Computed values

Ba2ZnS3 (Pnma), biaxially strained by +0.8% in the (001) plane; HSE06; atomic volume 27.2 Å³/atom; vs expt.: unstrained Ba2ZnS3 (Pnma): volume 26.74 Å³/atom (diffraction)
Ni2Co3RuSi4 (Pmm2); GFN1-xTB (tight binding); atomic volume 12.9 Å³/atom